Calculations on triclinic Hf3O5 [P-1] with r²SCAN yield a volumetric mass density of 10.46 g/cm^3, an energy relative to competing phases of 69 meV atom⁻¹ and a N(EF) of 0.00 per eV per atom.
Calculations on MnCoB2 [Pmma] with r²SCAN yield a spin-spiral stabilization energy relative to the most stable collinear configuration of 0.0 meV per magnetic atom, a spin rotation per unit length along the spiral propagation direction of 0 ° per nm, a canting angle from collinear alignment of the spin spiral's closest spins that rotate relative to each other of 0.00 deg and a fractional lowering of the spin-twist energy by competing exchange of 20 %.
Calculations on triclinic MnCaSiO4F [P-1] with r²SCAN yield a volume of 11.8 Å^3/atom.
Calculations on trigonal WIr2Te6 [P-31m] with r2SCAN+rVV10 yield a highest magnetic moment on any atom of 1.39 μ_B, a magnetisation μ0M of 0.00 T, an absolute value of the spin polarization at EF of 0.00 % and a lowest energy among non-FM spin configurations, referenced to FM of -17 meV per magnetic atom.
With r²SCAN, we obtain for monoclinic Au2PtHfSr [C2/c] a magnetic moment of 0.00 Bohr magnetons per atom.
Calculations on trigonal Al5Fe2Ge3 [P3m1] with r²SCAN yield a ΔHf of -0.11 eV per atom.
With r²SCAN, we obtain for monoclinic W2InYN6 [C2/c] a volume of 14.5 Å^3/atom.
Calculations on triclinic GaFe5Zn5GeS16 [P1] with HSE yield a theoretical electronic band gap of 1.12 eV.
With r²SCAN, we obtain for orthorhombic PdTi2BaAs4 [Pbcm] a volumetric mass density of 6.06 g/cm^3, an energy relative to competing phases of 86 meV atom⁻¹, a cohesive energy of 4.28 eV per atom and a N(EF) of 0.33 per eV per atom.
With r2SCAN+U, we obtain for brownmillerite dicalcium ferrite a volume of 12.4 Å^3/atom. In the lab, it shows a volume of 12.40 Å³/atom (diffraction).
Calculations on Sc3Al2B3O12 [Ia-3d] with r²SCAN yield a ΔHf of -3.23 eV per atom.
Calculations on orthorhombic aluminium fluoride [Cmcm] with r²SCAN yield a bulk elastic modulus of 50 GPa. In the lab, AlF3 (R-3c) shows a bulk modulus of 53.06 GPa (powder, 295 K, diamond-anvil X-ray diffraction).
With r²SCAN, we obtain for hexagonal Ru3B4 [P63/mmc] a ΔHf of -0.36 eV per atom.
With r2SCAN+DMFT at 600 K with a fixed double counting, we obtain for tetragonal Fe4LuAs2 [P42/mnm] (double counting: fixed, bands: r2scan, kelvin: 600) a magnetic-ion character at the poorer band edge in DMFT, set to 0 if gapless or if a wide band determines the gap of 0.00 %.
With G₀W₀@HSE06 with spin-orbit coupling, we obtain for hexagonal HgNaAs [P-62m] a signed inversion gap at the G0W0 level (negative when bands are inverted) of -0.88 eV, a G0W0 class margin of 0.25 eV and a persistent inversion energy in the single-shot GW approximation of 0.00 eV.
Calculations on KAlBi [C2/m] with r²SCAN yield a theoretical electronic band gap of 0.31 eV.
With HSE06+D3, we obtain for monoclinic Cd9Sb4As2 [C2/m] a magnetic moment of 0.00 Bohr magnetons per atom.
Calculations on hematite (iron(III) oxide) with r2SCANh yield a theoretical lowest direct bandgap of 2.88 eV and a volumetric mass density of 5.32 g/cm^3. When it is measured, the smallest direct gap is 2.58 eV (corundum, photoelectrochemical spectral response) and the density is 5.24 g/cm³ (α, mineral).
Calculations on TlNi2Te2 [I4/mmm] with r²SCAN yield a highest magnetic moment on any atom of 0.51 μ_B, a magnetisation μ0M of 0.11 T, an absolute value of the spin polarization at EF of 17 % and a lowest energy among non-FM spin configurations, referenced to FM of 5 meV per magnetic atom.
With GGA-PBEsol, we obtain for tetragonal Rh2CoZr [P4/mmm] a highest magnetic moment on any atom of 0.87 μ_B, a magnetisation μ0M of 0.00 T, an absolute value of the spin polarization at EF of 0.00 % and a lowest energy among non-FM spin configurations, referenced to FM of -12 meV per magnetic atom.
With r²SCAN, we obtain for BaCoN [Cmcm] an energy relative to competing phases of 22 meV atom⁻¹ and a N(EF) of 0.04 per eV per atom.
Calculations on orthorhombic calcium niobium oxynitride [Pmc21] with r²SCAN yield a ΔHf of -2.54 eV per atom.
With r²SCAN, we obtain for hexagonal CoZrGe [P-62m] a volumetric mass density of 7.88 g/cm^3, an energy relative to competing phases of 12 meV atom⁻¹, a cohesive energy of 5.44 eV per atom and a N(EF) of 0.37 per eV per atom.
Calculations on cubic GaCr6Ge(110) surface [Pm-3] with r²SCAN yield a surface energy σ of 1.82 J/m^2.